Simulation summary

We ran WC on aluminum nitride [F-43m, #216] and found that its V/N is 10.6 A^3/atom. When AlN (P63mc) is measured, the volume is 10.43 Å³/atom (diffraction).
We ran PBEsol on Ge2N2O [Cmc21, #36] and found that its V/N is 14.0 A^3/atom. Experiment gives it a volume of 13.68 Å³/atom (diffraction).
We ran AM05 on ZrSnO4 [Pmma, #51] and found that its V/N is 20.6 A^3/atom.
When magnesium antimonide [Pn-3m, #224] is calculated with SCAN, the V/N is 28.9 A^3/atom. Experimentally, Mg3Sb2 (P-3m1) has a volume of 26.18 Å³/atom (diffraction).
When TiNbRu2 [P4/mmm, #123] is calculated with PBE, the V/N is 15.3 A^3/atom.
We ran r2SCAN on tungsten dioxide [P21/c, #14] and found that its V/N is 9.9 A^3/atom. Experimentally, it has a volume of 11.09 Å³/atom (diffraction).
We ran PBE on ordered AlAs0.5P0.5 [P-4m2, #115] and found that its V/N is 22.2 A^3/atom.
We ran MACE-MPA-0 (machine-learned potential) on magnesium ferrite [Fd-3m, #227] (remark: not the ground state) and found that its V/N is 11.4 A^3/atom. Measurements on MgFe2O4 (Fd-3m) find a volume of 10.43 Å³/atom (diffraction).
We ran LDA on TiAlO3 [R3c, #161] and found that its V/N is 9.2 A^3/atom.
When ordered CdS0.8Se0.2 [R3m, #160] is calculated with PBEsol, the V/N is 25.4 A^3/atom.
We ran PET-MAD-S 1.6 (machine-learned potential) on SrCaMg4 [P63mc] and found that its V/N is 30.4 A^3/atom.
We ran PBEsol on Ta3As2P [Imm2] and found that its V/N is 16.6 A^3/atom.